1. AuCu3-type Sn$_{3}$La: GGA-PBEsol shear modulus (Hill average) 32.80 GPa, Young's modulus (Hill average) 83.99 GPa, elastic constant C11 93.90 GPa, elastic constant C12 48.57 GPa, elastic constant C44 42.03 GPa, Poisson's ratio (Hill average) 0.280 [lab value: Young's modulus 64 GPa (nanoindentation), C11 70.5 GPa (295 K, inelastic neutron scattering), C12 42 GPa (295 K, inelastic neutron scattering), C44 33.5 GPa (295 K, inelastic neutron scattering)]
2. O3-CoNaO$_{2}$: PET-OMAD-S (machine-learned potential) shear modulus (Hill average) 84.81 GPa, Young's modulus (Hill average) 214.5 GPa, highest zone-centre vibration of the computed cell 578.4 cm⁻¹, Poisson's ratio (Hill average) 0.265, longitudinal speed of sound in a polycrystal 7.219 km/s, transverse speed of sound in a polycrystal 4.084 km/s
3. zirconium cobalt arsenide ZrCoAs [F$\bar{4}$3m, #216]: PET-OMAD-S (machine-learned potential) shear modulus (Hill average) 79.91 GPa, Young's modulus (Hill average) 203.5 GPa, elastic constant C11 263.9 GPa, elastic constant C12 92.38 GPa, elastic constant C44 76.22 GPa, Poisson's ratio (Hill average) 0.273
4. stishovite (SiO2) [P42/mnm]: PET-OMAD-S (machine-learned potential) shear modulus (Hill average) 203.8 GPa, Young's modulus (Hill average) 492.4 GPa, elastic constant C11 402.1 GPa, elastic constant C12 189.9 GPa, elastic constant C13 179.9 GPa, elastic constant C33 687.0 GPa [lab value: shear modulus 228 GPa (Brillouin scattering), Young's modulus 536.16 GPa (stishovite, 298 K, isotropic aggregate average from single-crystal elastic constants), C11 453 GPa (stishovite (rutile structure), 298 K), C12 211 GPa (stishovite (rutile structure), 298 K), C13 203 GPa (stishovite (rutile structure), 298 K), C33 776 GPa (stishovite (rutile structure), 298 K)]
5. W7Ta [P-4m2]: EAM (force field) shear modulus (Hill average) 125.2 GPa, Young's modulus (Hill average) 323.5 GPa, elastic constant C11 484.8 GPa, elastic constant C12 138.8 GPa, elastic constant C13 143.1 GPa, elastic constant C33 510.3 GPa
6. TaSi$_{2}$C$_{3}$ [P3m1, #156]: PET-OMat-S (machine-learned potential) shear modulus (Hill average) 107.8 GPa, Young's modulus (Hill average) 273.5 GPa, elastic constant C11 385.1 GPa, elastic constant C12 100.1 GPa, elastic constant C13 96.02 GPa, elastic constant C33 420.7 GPa
7. indium phosphide InP: GGA-PBEsol shear modulus (Hill average) 32.04 GPa, Young's modulus (Hill average) 82.82 GPa, elastic constant C11 94.31 GPa, elastic constant C12 52.59 GPa, elastic constant C44 42.72 GPa [lab value: shear modulus 34 GPa, Young's modulus 93.8 GPa (zincblende, isotropic polycrystal average), C11 102.2 GPa (zinc-blende, single crystal, 298 K, average of three measurements, ultrasound velocity), C12 56.1 GPa (298 K), C44 46 GPa (single crystal, 298 K)]
8. CdMg2Bi2 [P-3m1]: PET-MAD-S 1.6 (machine-learned potential) shear modulus (Hill average) 6.87 GPa, Young's modulus (Hill average) 19.55 GPa, elastic constant C11 58.88 GPa, elastic constant C12 43.56 GPa, elastic constant C13 26.26 GPa, elastic constant C33 69.67 GPa
9. sulvanite NbCu$_{3}$S$_{4}$ [P$\bar{4}$3m, #215]: GGA-PBEsol shear modulus (Hill average) 28.02 GPa, Young's modulus (Hill average) 69.85 GPa, elastic constant C11 107.2 GPa, elastic constant C12 15.26 GPa, elastic constant C44 19.87 GPa
10. cesium sodium indium fluoride Cs$_{2}$NaInF$_{6}$ [Fm$\bar{3}$m, #225]: GGA-PBEsol shear modulus (Hill average) 20.01 GPa, Young's modulus (Hill average) 51.26 GPa, elastic constant C11 64.56 GPa, elastic constant C12 26.09 GPa, elastic constant C44 20.55 GPa
11. VWGeSi$_{3}$ [P4mm, #99]: PET-OMat-S (machine-learned potential) shear modulus (Hill average) 136.0 GPa, Young's modulus (Hill average) 325.6 GPa, elastic constant C11 295.7 GPa, elastic constant C12 149.9 GPa, elastic constant C13 89.08 GPa, elastic constant C33 363.8 GPa
12. Al3NP2 [P3m1]: SevenNet-0 (machine-learned potential) shear modulus (Hill average) 37.00 GPa, Young's modulus (Hill average) 99.31 GPa, elastic constant C11 141.2 GPa, elastic constant C12 77.13 GPa, elastic constant C13 76.64 GPa, elastic constant C33 217.2 GPa
13. B1 LiCl: PET-OMAD-S (machine-learned potential) shear modulus (Hill average) 23.37 GPa, Young's modulus (Hill average) 57.05 GPa, elastic constant C11 62.24 GPa, elastic constant C12 19.95 GPa, elastic constant C44 24.98 GPa, highest zone-centre vibration of the computed cell 238.7 cm⁻¹ [lab value: shear modulus 19.26 GPa (rock salt, 295 K, Hill average of single-crystal constants, ultrasonic pulse), Young's modulus 47.97 GPa (NaCl structure, polycrystal, 298 K, Voigt-Reuss-Hill average of single-crystal constants, from single-crystal elastic constants), C11 49.4 GPa (rock-salt, single crystal, 298 K), C12 22.8 GPa (NaCl structure, single crystal, 298 K, adiabatic, ultrasonic), C44 24.9 GPa (rock salt, single crystal)]
14. Heusler ScCu2In [Fm-3m]: PET-OMAD-S (machine-learned potential) shear modulus (Hill average) 46.33 GPa, Young's modulus (Hill average) 120.6 GPa, elastic constant C11 132.5 GPa, elastic constant C12 85.58 GPa, elastic constant C44 72.90 GPa, Poisson's ratio (Hill average) 0.301
15. NaCl-type LuN: PET-OMAD-S (machine-learned potential) shear modulus (Hill average) 142.2 GPa, Young's modulus (Hill average) 326.1 GPa, elastic constant C11 336.2 GPa, elastic constant C12 62.72 GPa, elastic constant C44 145.9 GPa, Poisson's ratio (Hill average) 0.147
16. half-Heusler BiNiY: PET-OMAD-S (machine-learned potential) shear modulus (Hill average) 53.33 GPa, Young's modulus (Hill average) 132.9 GPa, elastic constant C11 178.8 GPa, elastic constant C12 41.70 GPa, elastic constant C44 45.06 GPa, Poisson's ratio (Hill average) 0.246